{"formula": "ordered Mo₀.₅W₀.₅", "sg": "Pm3̄m, No. 221", "case": "in the NbW lattice", "xc": "DFT (PBEsol)", "electronic density of states near the Fermi level (within about 0.2 eV) [states/eV per atom]": 0.571}
{"formula": "YTaP₂Cl₂", "sg": "R3̄m, No. 166", "case": "P = 6 GPa", "xc": "DFT (PBE)", "cell parameter a [angstrom]": 4.770, "unit-cell parameter c [angstrom]": 17.41, "mass density [g/cm³]": 5.847, "avg. NN distance rNN [angstrom]": 2.573, "average nearest-neighbor distance at the 8-coordinate Y site [angstrom]": 2.809}
{"formula": "Cs₃Bi₇Se₁₂", "sg": "Cm, No. 8", "case": "-1% uniaxial deformation along [100]", "xc": "DFT (PBE)", "CBM effective mass [m0]": 0.21}
{"formula": "zinc-blende GaAs", "case": "biaxially strained by +2% in the (001) plane, cell otherwise fixed", "xc": "bond-order (force field)", "remark": "without LO-TO splitting", "highest Γ-point phonon frequency [cm⁻¹]": 292, "experimental value": "unstrained GaAs (F-43m): highest zone-centre phonon = 269.1 cm⁻¹ (polycrystal, 295 K, micro-Raman)"}
{"formula": "ordered Na₀.₅Li₀.₅Te", "sg": "P6₃/mmc, No. 194", "case": "biaxially strained by -0.75% in the (0001) plane", "xc": "DFT (PBEsol)", "remark": "doubtful", "electronic density of states near the Fermi level (within about 0.2 eV) [states/eV per atom]": 0.069}
{"formula": "Mg2LiSc3In2", "sg": "P-4m2", "xc": "DFT (PBE)", "density of states at the Fermi level [states/eV per atom]": 0.805}
{"formula": "TaNbAsP", "sg": "Imm2, No. 44", "case": "biaxially strained by -1.5% in the (001) plane", "xc": "DFT (PBE)", "remark": "doubtful: the average over energy may be far from the value at the Fermi level itself, and can even change the other way", "electronic density of states near the Fermi level (within about 0.2 eV) [states/eV per atom]": 0.166}
{"formula": "ordered InSe₀.₅S₀.₅", "sg": "P6̄m2, No. 187", "xc": "MACE-MPA-0+D3(BJ) (machine-learned potential)", "bulk elastic modulus [GPa]": 33}
{"formula": "rock-salt GaTe", "xc": "PBE+D3(BJ)", "heat of formation [eV per atom]": -0.26, "experimental value": "GaTe (C2/m): formation enthalpy = -78.8 kJ/mol, or -0.40835 eV/atom (298 K, calorimetry)"}
{"formula": "PrYAl₄", "sg": "F4̄3m, No. 216", "xc": "DFT (PBE)", "net magnetization [Bohr magnetons per atom]": 0.43}
{"formula": "ZrSiC2", "sg": "P3m1", "xc": "optB88-vdW", "mh* (harmonic average over directions) [m0]": 0.775}
{"formula": "vacancy-ordered double perovskite Cs₂TeI₆", "xc": "r2SCAN meta-GGA", "heat of formation [eV per atom]": -1.11}
{"formula": "Sc2AlN3", "sg": "Immm", "case": "on the lattice of Sc2GaN3", "xc": "RPBE", "CBM effective mass [m0]": 0.35}
{"formula": "GeSi3O8", "sg": "P321", "case": "-2% biaxial strain in the (0001) plane", "xc": "DFT (PBEsol)", "strain-induced change in total energy [meV per atom]": 3.105, "mean in-plane stress σ∥ (positive = tensile) [GPa]": -1.381}
{"formula": "ordered Sn₀.₅Si₀.₅C", "sg": "P6₃mc, No. 186", "case": "biaxially strained by -2.4% in the (0001) plane, cell otherwise fixed", "xc": "PET-OMAD-S+D3(BJ) (machine-learned potential)", "minimum optical phonon frequency ω_min at the Γ point (imaginary modes negative) [cm⁻¹]": 80.91}
{"formula": "MgGeN₂", "sg": "P3m1, No. 156", "case": "strained +2.25% in shear between [11̄00] and [0001]", "xc": "GW (G₀W₀@PBE)", "calculated direct band gap [eV]": 1.267, "experimental value": "MgGeN2 (Pna21): band gap = 4.28 eV (film, optical transmittance)"}
{"formula": "Gd₃Ni₄Si₂P₂", "sg": "Immm, No. 71", "xc": "PBE+U", "cell parameter a [angstrom]": 3.946, "unit cell dimension b [angstrom]": 3.969, "unit-cell parameter c [angstrom]": 23.08}
{"formula": "Ta3Nb2N5", "sg": "Amm2", "case": "-1% biaxial strain in the (001) plane", "xc": "r2SCAN meta-GGA", "electronic density of states near the Fermi level (within about 0.2 eV) [states/eV per atom]": 0.035, "strain-induced change in total energy [meV per atom]": 5.505, "mean in-plane stress σ∥ (positive = tensile) [GPa]": -8.319}
{"formula": "SrCaC2O6", "sg": "Pmc21", "xc": "DFT (PBEsol)", "mh* (harmonic average over directions) [m0]": 3.857}
{"formula": "Li₂GeTeO₆", "sg": "R3, No. 146", "case": "biaxially strained by -1% in the (112̄0) plane", "xc": "GLLB-SC", "calculated band gap [eV]": 3.59, "experimental value": "unstrained Li2GeTeO6 (R3): band gap = 4.65 eV (powder, diffuse reflectance)"}
{"formula": "Pb₃ZrHfSnO₉", "sg": "Pm, No. 6", "case": "+1% axial strain along [100] at fixed cross-section", "xc": "DFT (PBEsol)", "avg. NN distance rNN [angstrom]": 2.102, "shortest Hf–neighbor distance in the first coordination shell [angstrom]": 1.990, "longest Hf bond length in the first coordination shell [angstrom]": 2.205}
{"formula": "2H-WSe₂", "case": "biaxially strained by +3% in the (0001) plane, cell otherwise fixed", "xc": "PBE+D3(BJ)", "strain-induced change in total energy [meV per atom]": 24.58, "mean in-plane stress σ∥ (positive = tensile) [GPa]": 6.299}
{"formula": "CuAu-I ordered In₀.₅Ga₀.₅As", "sg": "P4̄m2, No. 115", "case": "biaxially strained by -0.75% in the (001) plane", "xc": "DFT (PBE)", "remark": "without LO-TO splitting", "highest Γ-point phonon frequency [cm⁻¹]": 228}
{"formula": "TiSiO₄", "sg": "P2₁, No. 4", "xc": "r2SCAN meta-GGA", "volume [Å^3/atom]": 20.5}
{"formula": "Ag2CoSn", "sg": "Pmm2", "xc": "DFT (PBE)", "heat of formation [eV per atom]": 0.20}
{"formula": "PbBi₂Te₄", "case": "isolated sheet", "xc": "HSEsol", "valence band maximum below the vacuum level [eV]": 5.74}
{"formula": "WC-type WN", "case": "biaxially strained by -1.5% in the (112̄0) plane", "xc": "DFT (PBEsol)", "cell parameter a [angstrom]": 2.823, "unit-cell parameter c [angstrom]": 2.835, "mass density [g/cm³]": 16.57, "avg. NN distance rNN [angstrom]": 2.158, "shortest W–neighbor distance in the first coordination shell [angstrom]": 2.158, "longest W bond length in the first coordination shell [angstrom]": 2.173, "experimental value": "WN (hexagonal, WC type (Bh), P-6m2): a = 2.893, c = 2.826 Å (possibly oxygen-containing); unstrained WN (hexagonal, P-6m2): density = 15940 kg/m³"}
{"formula": "cubic SrSnO₃", "sg": "Pm3̄m, No. 221", "xc": "DFT (PBE)", "remark": "without LO-TO splitting", "highest Γ-point phonon frequency [cm⁻¹]": 655}
{"formula": "β-Ga₂Se₃", "case": "biaxially strained by -1% in the (100) plane", "xc": "PET-MAD-S 1.6 (machine-learned potential)", "strain-induced change in total energy [meV per atom]": 1.365, "mean in-plane stress σ∥ (positive = tensile) [GPa]": -0.891}
{"formula": "GeO", "sg": "P4/nmm, No. 129", "case": "P = 1.5 GPa", "xc": "DFT-LDA", "minimum optical phonon frequency ω_min at the Γ point (imaginary modes negative) [cm⁻¹]": 134.6}
{"formula": "Cs₂HgF₄", "sg": "I4/mmm, No. 139", "case": "biaxially strained by +3% in the (001) plane, cell otherwise fixed", "xc": "DFT-LDA", "minimum optical phonon frequency ω_min at the Γ point (imaginary modes negative) [cm⁻¹]": 33.46, "average electronic part of the relative permittivity": 2.787}
{"formula": "GeCSi₆", "sg": "Cm, No. 8", "case": "biaxially strained by -2.4% in the (100) plane", "xc": "PET-MAD-S 1.6 (machine-learned potential)", "volume [Å^3/atom]": 17.4}